In the lab, FeO3Tb (Pnma) shows a static permittivity of 22.6 (orthorhombic perovskite, single crystal, along b, 300 K, infrared reflectivity fit). According to r2SCAN+U, with HSE06's ε∞, orthorhombic perovskite FeO3Tb has a static relative permittivity of 23.5.

When Ba3NiTa2O9 (P-3m1) is measured, the static permittivity is 23 (perovskite, ceramic, microwave, about 7 GHz). At the r2SCAN+U, with HSE06's ε∞ level, Ba3NiTa2O9 (P-3m1) shows a static relative permittivity of 25.8.

When AlN (P63mc) is measured, the static permittivity is 8.8 (at 10 GHz). According to r2SCAN+rVV10, wurtzite AlN (P63mc, hexagonal) has a static relative permittivity of 8.1.

Experiment gives Cr2O3 (R-3c) a static permittivity of 13.3. At the revPBE+D3 level, alpha-Cr2O3 shows a static relative permittivity of 14.8.

In the lab, Nd2O7Ti2 (P21) shows a static permittivity of 36.5 (ceramic, at 9.1 GHz). At the HSEsol level, Nd2O7Ti2 (P21, monoclinic) shows a static relative permittivity of 33.2.

As measured, LiNbO3 (R3c) has a static permittivity of 28 (single crystal, along polar axis). According to r2SCAN+rVV10, rhombohedral LiNbO3 (R3c, rhombohedral) has a static relative permittivity of 34.0.

Experiment gives B3BiO6 (C2) a static permittivity of 13.8 (α, single crystal, 298 K, component eps33, constant stress). According to LDA, α-B3BiO6 has a static relative permittivity of 9.4.

As measured, BrNa (Fm-3m) has a static permittivity of 6.44 (298 K, at 1.6 kHz). According to r2SCANh, NaCl-type BrNa has a static relative permittivity of 6.1.